Calculated properties

Zr<sub>6</sub>NbN<sub>7</sub> in No. 148 by PBEsol -> bulk modulus B<sub>0</sub> 277 GPa
NaMn<sub>2</sub>Te<sub>3</sub> in No. 164 by r2SCAN -> bulk modulus B<sub>0</sub> 40 GPa
Li2PdAu in Fm-3m by r2SCAN -> bulk modulus B<sub>0</sub> 77 GPa
RbBaTiTaO<sub>6</sub> in No. 160 by r2SCAN -> bulk modulus B<sub>0</sub> 115 GPa
ReO2 in Pbcn by LDA -> bulk modulus B<sub>0</sub> 322 GPa
Sc<sub>3</sub>SnB in No. 221 by r2SCAN -> bulk modulus B<sub>0</sub> 88 GPa
Tl<sub>2</sub>Hg<sub>2</sub>ZnS<sub>4</sub> in No. 60 by r2SCAN+rVV10 -> bulk modulus B<sub>0</sub> 29 GPa
normal spinel Mg2TiO4 in Fd-3m by r2SCAN+U -> bulk modulus B<sub>0</sub> 166 GPa; vs lab value: bulk modulus 152 GPa (cubic inverse spinel, ultrasonic measurements)
Zn<sub>4</sub>Al<sub>13</sub>O<sub>22</sub>(NO<sub>2</sub>)<sub>2</sub>F in No. 2 by r2SCAN+rVV10 -> bulk modulus B<sub>0</sub> 164 GPa
Na<sub>2</sub>Ni<sub>3</sub>O<sub>7</sub> in No. 2 by r2SCAN+U+rVV10 -> bulk modulus B<sub>0</sub> 100 GPa
monoclinic BiCrO<sub>3</sub> by r2SCAN+U -> bulk modulus B<sub>0</sub> 140 GPa
Y<sub>2</sub>MgHf<sub>6</sub>O<sub>16</sub> in No. 148 by r2SCAN -> bulk modulus B<sub>0</sub> 197 GPa
HfMo in No. 221 by r2SCAN -> bulk modulus B<sub>0</sub> 167 GPa
spinel ZnCo<sub>2</sub>O<sub>4</sub> by r2SCAN -> bulk modulus B<sub>0</sub> 230 GPa
wurtzite BeS in P63mc by r2SCAN+rVV10 -> bulk modulus B<sub>0</sub> 99 GPa; vs lab value: BeS (F-43m): bulk modulus 105 GPa
Cs<sub>2</sub>ZnTe<sub>2</sub> in No. 72 by r2SCAN+rVV10 -> bulk modulus B<sub>0</sub> 18 GPa
Pd<sub>12</sub>O<sub>6</sub>BrCl<sub>11</sub> in No. 4 by r2SCAN -> bulk modulus B<sub>0</sub> 55 GPa
OsInGa2 in P-421m by r2SCAN+rVV10 -> bulk modulus B<sub>0</sub> 129 GPa
ThSnN in No. 129 by r2SCAN+rVV10 -> bulk modulus B<sub>0</sub> 81 GPa
RuAs<sub>4</sub> in No. 15 by r2SCAN+rVV10 -> bulk modulus B<sub>0</sub> 120 GPa
LiMgPdSi in No. 216 by r2SCAN -> bulk modulus B<sub>0</sub> 97 GPa
Nb<sub>5</sub>Co<sub>4</sub>CuAl<sub>2</sub>Ge<sub>3</sub> in No. 119 by r2SCAN -> bulk modulus B<sub>0</sub> 177 GPa
MnNiSn in No. 216 by r2SCAN -> bulk modulus B<sub>0</sub> 102 GPa
hollandite TiO<sub>2</sub> in No. 87 by r2SCAN+U -> bulk modulus B<sub>0</sub> 116 GPa; vs lab value: TiO2 (rutile, P42/mnm): bulk modulus 216 GPa (isothermal)
CoPt<sub>3</sub>O<sub>6</sub> in No. 11 by r2SCAN -> bulk modulus B<sub>0</sub> 72 GPa
Cu<sub>2</sub>Ta<sub>2</sub>TeSe<sub>3</sub> in No. 156 by r2SCAN -> bulk modulus B<sub>0</sub> 104 GPa
FeCo<sub>6</sub>Ni<sub>3</sub> in No. 123 by r2SCAN -> bulk modulus B<sub>0</sub> 213 GPa
Hf<sub>4</sub>ZrAl<sub>3</sub>C<sub>7</sub> in No. 156 by r2SCAN -> bulk modulus B<sub>0</sub> 217 GPa
Na4B5C5 in Cm by r2SCAN -> bulk modulus B<sub>0</sub> 130 GPa
CdSb<sub>2</sub>I<sub>2</sub> in No. 166 by r2SCAN+D4 -> bulk modulus B<sub>0</sub> 17 GPa
CoRuP in No. 129 by r2SCAN -> bulk modulus B<sub>0</sub> 246 GPa
LiSc<sub>3</sub>O<sub>3</sub>N in No. 221 by r2SCAN -> bulk modulus B<sub>0</sub> 191 GPa